Calculated properties

Nb1 S3 Se1 Sn1 (Pm, no. 6)
functional: r2SCAN+D3(BJ)
average volume per atom: 22.8 Å3/atom

LaPd6Te2 (I4mm)
functional: PET-MAD-S 1.6 (machine-learned potential)
average volume per atom: 20.5 Å3/atom

Al1 Fe5 V4 (P4/mmm, no. 123)
functional: r²SCAN
remark: doubtful
average volume per atom: 12.0 Å3/atom

K2SrZn2Se4 (C2/m)
functional: r²SCAN
average volume per atom: 28.5 Å3/atom

PrVO3 (Pm-3m)
functional: PBEsol
average volume per atom: 11.0 Å3/atom
measured: volume 11.77 Å³/atom (diffraction)

Ag2InBS4 (I-4)
functional: r2SCAN+D4
average volume per atom: 20.0 Å3/atom

ordered ZnS0.2Se0.8 (I-4, no. 82)
functional: LDA
average volume per atom: 21.6 Å3/atom

Ni3 Sc4 Sn1 (C2/m, no. 12)
functional: HSE06
average volume per atom: 17.3 Å3/atom

Ag1 Mo5 (P2/m, no. 10)
functional: r²SCAN
average volume per atom: 15.9 Å3/atom

C1 Ge3 Si2 (P3m1, no. 156)
functional: r²SCAN
average volume per atom: 18.0 Å3/atom

Co1 Ge4 Ni3 Pd4 (I-42m, no. 121)
functional: PBEsol
average volume per atom: 13.3 Å3/atom

Cd2 Hg1 S1 Se2 (P1, no. 1)
functional: PBEsol
remark: doubtful: it relaxed to a cell whose proportions differ from the given one's by over 8%
average volume per atom: 27.1 Å3/atom

Ag1 Al1 Cu1 Ti1 (P4mm, no. 99)
functional: PBEsol
average volume per atom: 14.8 Å3/atom

Al2 Cu1 Mg1 Pd2 Y3 (Amm2, no. 38)
functional: r²SCAN
average volume per atom: 20.2 Å3/atom

Co1 In1 La2 (Cmcm, no. 63)
functional: r²SCAN
average volume per atom: 27.2 Å3/atom

YScRh2Te2 (P-4m2)
functional: PBEsol
average volume per atom: 21.3 Å3/atom